DFT results

CsPbBr3 (space group #140) was studied in r²SCAN (remark: doubtful: it includes the strain energy of another functional's geometry), where its energy relative to the Pnma structure equals 5.96 meV/atom.

CoNi3Ge2Si2 (space group #6) was studied in MACE-MPA-0 (machine-learned potential) (remark: without LO-TO splitting), where its highest zone-center phonon frequency equals 338 cm⁻¹.

Within GGA-PBE, TiVC2 (space group R-3m) (+1.12% shear strain between [1-100] and [0001]) is found to have a density of states within about 0.2 eV of the Fermi level of 0.425 states/eV per atom, a mean Fermi velocity of 4.017 10⁵ m/s, an energy relative to the unstrained cell of 0.784 meV/atom and a shear stress of 2.387 GPa.

Sn3GeSe8 (space group P2/m) was studied in DFT-LDA, where its volume equals 24 Å³ per atom.

InAlPAs (space group R3m) (-2% biaxial strain in the (10-10) plane) was studied in HSE06@PBE, where its calculated smallest direct gap equals 1.552 eV.

Within MACE-MPA-0 (machine-learned potential), TiW (space group #65) is found to have a lowest optical phonon at the zone centre (negative if imaginary) of 139.4 cm⁻¹.

Within revTPSS, PbSnO3 (space group #221) (cell parameters taken from PbTiO3) is found to have a mean electron effective mass of 0.27 electron masses.

Within r²SCAN, V2OTeI2 (space group #25) is found to have a density of states within about 0.2 eV of the Fermi level of 0.912 states/eV per atom.

Within PBE+D3(BJ), rock-salt RbBr (-2% uniaxial deformation along [001]) is found to have a volume of 40 Å³ per atom. Measurements on unstrained RbBr (Fm-3m) find a volume of 40.65 Å³/atom (diffraction).

An ultrathin sheet of GeS (-1.5% in-plane biaxial strain) was studied in GGA-PBE, where its mean distance to the nearest neighbour equals 2.427 Å, its height between the outermost atoms equals 2.570 Å, its shortest distance from Ge to its first shell of neighbours equals 2.427 Å and its longest distance from Ge to its first shell of neighbours equals 2.455 Å.

SrAl2PbO6 (space group #123) was studied in SevenNet-l3i5 (machine-learned potential), where its lowest optical phonon at the zone centre (negative if imaginary) equals -87.38 cm⁻¹.

Within r²SCAN, WMoO6 (space group P4cc) (-0.75% biaxial strain in the (001) plane) (remark: doubtful) is found to have a hole mass (harmonic mean over directions) of 1.371 m_e.

ε-GaSe was studied in PBE+D3(BJ), where its volume equals 24 Å³ per atom. When it is measured, the volume is 24.14 Å³/atom (diffraction).

TiPtS4 (space group #10) (cell parameters taken from CrPtS4) was studied in GGA-PBE (remark: doubtful), where its density of states within about 0.2 eV of the Fermi level equals 0.190 states/eV per atom.

Within r²SCAN, Zr4VCr2N7 (space group #12) (remark: doubtful: it includes the strain energy of another functional's geometry) is found to have a formation energy of -1.5 eV per atom.

Within GGA-PBEsol, ordered GaP0.5As0.5 (space group #156) (P3m1 ordered phase, 33% dissimilar pairs) is found to have a volume of 21 Å³ per atom.